Calculated properties

Compound & Space group & Case & experiment & Method & Remark & Result \\
\hline
Ti$_6$NbAl$_5$ & Cmmm & +2.4% (010) biaxial strain, out-of-plane dimension fixed & - & rMS-RPBEl & doubtful: the average over energy may be far from the value at the Fermi level itself, and can even change the other way & electronic density of states near the Fermi level (within about 0.4 eV) 0.852 states/eV per atom \\
hcp cobalt & P6$_3$/mmc & ↑↓↑↓ spin order & Co (P63/mmc): ordered moment = 1.71 μB (powder, for Co) & GGA-PBEsol & doubtful & electronic density of states near the Fermi level (within about 0.4 eV) 2.602 states/eV per atom; maximum spin magnetic moment on a single atom 0.000 μB; energy relative to the state initialized with parallel spins 190.0 meV per Co atom \\
lanthanum ferrite & R$\bar{3}$c & ++−− spin pattern & LaFeO3 (orthorhombic perovskite, Pnma): ordered moment = 4.6 μB (for Fe) & WC & - & electronic density of states near the Fermi level (within about 0.4 eV) 0.610 states/eV per atom; maximum spin magnetic moment on a single atom 2.768 μB; ΔE vs. the FM-start solution 115.6 meV per Fe atom \\
Ga$_6$AlSb$_6$As & R3m & at 2 gigapascals & - & GGA-PBEsol & - & electronic density of states near the Fermi level (within about 0.4 eV) 0.053 states/eV per atom \\
Zr$_2$TiCo$_2$Si$_3$ & Cmc2$_1$ & - & - & r²SCAN & - & electronic density of states near the Fermi level (within about 0.4 eV) 0.731 states/eV per atom \\
LaY$_2$O$_4$ & Cmcm & lattice fixed to that of LaSc$_2$O$_4$ & - & GGA-PBEsol & - & electronic density of states near the Fermi level (within about 0.4 eV) 0.205 states/eV per atom; arithmetic mean of the Voigt and Reuss shear moduli 85.36 GPa; isotropic Young's modulus in the Voigt–Reuss–Hill (VRH) scheme 232.3 GPa; isotropic Poisson ratio (VRH) 0.361; longitudinal sound velocity v$_l$ (polycrystalline) 7.352 km/s; polycrystalline shear wave velocity 3.430 km/s \\
La$_4$Tl$_3$ & R$\bar{3}$ & - & - & HSE06 & - & electronic density of states near the Fermi level (within about 0.4 eV) 0.870 states/eV per atom \\
Nb$_4$AlC$_3$ & P6$_3$/mmc & - & - & GGA-PBEsol & - & electronic density of states near the Fermi level (within about 0.4 eV) 0.306 states/eV per atom \\
ZrTeSe & P$\bar{3}$m1 & lattice fixed to that of PdTeSe & - & r²SCAN+D3(BJ) & - & electronic density of states near the Fermi level (within about 0.4 eV) 0.308 states/eV per atom; arithmetic mean of the Voigt and Reuss shear moduli 24.52 GPa; isotropic Young's modulus in the Voigt–Reuss–Hill (VRH) scheme 66.56 GPa; stiffness matrix element C11 149.8 GPa; stiffness matrix element C12 85.37 GPa; stiffness matrix element C13 151.9 GPa \\
Bi$_2$Ta$_2$O$_7$ & Fd$\bar{3}$m & - & - & r²SCAN & - & electronic density of states near the Fermi level (within about 0.4 eV) 0.534 states/eV per atom \\
W6Ni7 & R-3m & +1% biaxial strain in the (0001) plane & - & r²SCAN & - & electronic density of states near the Fermi level (within about 0.4 eV) 1.048 states/eV per atom; strain energy 4.389 meV/atom; ⟨σ$_∥$⟩ (tension positive) 5.524 GPa \\
NbMn$_8$Ni$_3$ & P3m1 & - & - & GGA-PBEsol & - & electronic density of states near the Fermi level (within about 0.4 eV) 1.364 states/eV per atom; spin polarisation in the vicinity of the Fermi level 3.58 %; maximum spin magnetic moment on a single atom 0.857 μB \\